First-principles data

rVV10 gives ZnN₆ [P2₁/c] a calculated energy gap of 3.32 eV. vdW-DF predicts that TiAgLiMgSe₄ [I-4] has a calculated energy gap of 1.28 eV. GGA-PBEsol gives Ruddlesden-Popper ZrBa₂O₄ (+1% [100] uniaxial strain) a lowest q = 0 optical phonon frequency ν_opt (minus sign if imaginary) of 75.73 cm⁻¹. PET-MAD-S 1.6 (machine-learned potential) predicts that Pt₃PdZr₄Ge₄ [P-43m] has a lowest q = 0 optical phonon frequency ν_opt (minus sign if imaginary) of 92.81 cm⁻¹. MACE-MPA-0 (machine-learned potential) gives CrNb₄ [R-3m] a bulk modulus B of 204 GPa. r²SCAN gives TiIn₂O₅ [Cmcm] a directional harmonic mean hole mass ⟨1/mh*⟩⁻¹ of 1.478 m_0. optB88-vdW predicts that InSrCsBr₆ [P312] (remark: doubtful: it relaxed to a cell whose proportions differ from the given one's by over 8%) has a bulk modulus B of 11 GPa. GGA-PBEsol predicts that AlIn₅N₃P₃ [P3m1] (+5.4% [0001]/[1-100] shear strain) has an electronic density of states near the Fermi level (within about 0.4 eV) of 0.068 states/eV per atom, a total energy per atom referenced to zero strain of 5.134 meV atom⁻¹ and a shear stress τ of 1.579 GPa. r2SCAN+SOC gives WBi₂O₆ [Aea2] (-0.75% [010] uniaxial strain) a volume per atom of 13.9 Å3/atom. As measured, unstrained WBi2O6 (Pca21) has a volume of 13.55 Å³/atom (diffraction). r²SCAN predicts that Cu₂Au₃La [P6/mmm] has an electronic density of states near the Fermi level (within about 0.2 eV) of 0.636 states/eV per atom, a Drude ħω_p (rms average over x, y and z) of 5.377 eV, a bare in-plane plasma frequency ωp,ab of 4.496 eV, a ħω_p,c of 6.805 eV, an orientationally averaged ρλ figure of merit of 10.48 10⁻¹⁶ Ω m² and a product of resistivity and electron mean free path in the ab plane of 13.60 10⁻¹⁶ Ω m². MS0 predicts that Zn₂Cu₄Y [I4/mmm] (remark: doubtful: it includes the strain energy of another functional's geometry) has a formation energy per atom of -0.26 eV atom⁻¹. MACE-MPA-0 (machine-learned potential) gives Ga₃Ru₄Zr [P4/mmm] a lowest q = 0 optical phonon frequency ν_opt (minus sign if imaginary) of 85.73 cm⁻¹. r²SCAN predicts that Hf₂CSi [P6₃/mmc] has a volumetric mass density of 10.67 g cm⁻³, a ⟨dNN⟩ of 2.406 Å, a length of lattice vector a of 3.269 Å, a c lattice constant of 13.36 Å and an average of the 3 shortest interatomic distances from the Hf site of 2.275 Å. HSEsol gives Al₃PtWTi [Amm2] a volume per atom of 14.7 Å3/atom. r²SCAN predicts that ordered V₂Si₀.₂₅Ge₀.₇₅ [P422] (in the unit cell of Mo₈SiGe₃) has a lowest q = 0 optical phonon frequency ν_opt (minus sign if imaginary) of 64.02 cm⁻¹. HISS gives AuSrP [P-6m2] a calculated energy gap of 0.00 eV.